Simulation summary

| Crystal | Symmetry | experimental value | Functional | Result |
|---|---|---|---|---|
| LuCsGeO4 | Pna2_1 | - | r2SCANh | calculated min. direct gap 5.08 eV; mass per unit volume 5.11 g/cm³; energy relative to competing phases 73 meV/atom |
| MoTiK2N4 | Pca2_1 | - | HSE06 | calculated min. direct gap 2.70 eV; mass per unit volume 3.36 g/cm³; energy relative to competing phases -14 meV/atom |
| TaInO2F2 | P4/mmm | - | HSE06 | calculated min. direct gap 4.23 eV; calculated band gap including spin-orbit coupling 3.09 eV; mass per unit volume 6.08 g/cm³; energy relative to competing phases 99 meV/atom |
| HfBa4As4 | P-43n | - | HSE06 | calculated min. direct gap 1.73 eV |
| NaF | P6_3/mmc | NaF (NaCl structure, Fm-3m): band gap = 11.6 eV; NaF (cubic, Fm-3m): density = 2.79 g/cm³ (single crystal, 298 K) | r2SCANh | calculated min. direct gap 8.27 eV; mass per unit volume 2.89 g/cm³; energy relative to competing phases 46 meV/atom |
| CaY4ReIr2AlH24 | R3m | - | HSE06 | calculated min. direct gap 2.89 eV |
| InTlS2-II | - | InTlS2 (layered, C2/c): smallest direct gap = 2.58 eV (10 K, absorption and reflection spectroscopy) | HSE06 | calculated min. direct gap 1.90 eV |
| Y3BiAl2O9 | P21/c | - | HSE06 | calculated min. direct gap 4.37 eV |